BaFeO3 (Pm-3m); DFT-LDA; cell parameter a 3.838 Å; mass per unit volume 7.082 g/cm³; mean distance to the closest neighbouring atom 2.078 Å; mean Ba–neighbor distance (12 nearest neighbors) 2.714 Å [expt.: a = 3.97 Å (cubic perovskite, powder); BaFeO3 (perovskite type): density = 6.303 g/cm³ (X-ray cell volume)]
CuPt-type In0.5Ga0.5P; r2SCAN meta-GGA; cell parameter a 4.013 Å; c-axis lattice parameter 19.75 Å
CoFe7 (Im-3m), Ni replacing Co (Ni_Co), 1-in-4 replacement; DFT (PBE); cell parameter a 5.689 Å; avg. dopant–NN distance (8 neighbors) 2.479 Å; volumetric strain based on volume per atom 0.333 %
Sc2InGaO6 (R3), Cd substituting for Ga, 1 in 4; DFT (PBEsol); cell parameter a 5.327 Å; c-axis lattice parameter 14.27 Å; avg. dopant–NN distance (6 neighbors) 2.242 Å; volumetric strain based on volume per atom 2.268 %
Pd5InP (P4/mmm); DFT (PBE); cell parameter a 3.982 Å; c-axis lattice parameter 7.021 Å [expt.: a = 3.928, c = 6.917 Å (tetragonal)]
Ge5Si (P3m1), P replacing Si (P_Si), 1-in-4 replacement; DFT (PBEsol); cell parameter a 4.002 Å; c-axis lattice parameter 9.720 Å; avg. dopant–NN distance (4 neighbors) 2.435 Å; volumetric strain based on volume per atom 0.948 %
NbC (I4/mmm), S substituting for C, under +1.6% of biaxial strain in the (001) plane, 25% S; DFT (PBEsol); cell parameter a 3.196 Å; c-axis lattice parameter 4.884 Å; avg. dopant–NN distance (6 neighbors) 2.460 Å; volumetric strain based on volume per atom 10.49 %
PdTeSe (P3m1), Br substituting for Se, 1 in 9; DFT (PBE); cell parameter a 3.959 Å; c-axis lattice parameter 5.082 Å; avg. dopant–NN distance (3 neighbors) 2.744 Å; volumetric strain based on volume per atom 1.678 %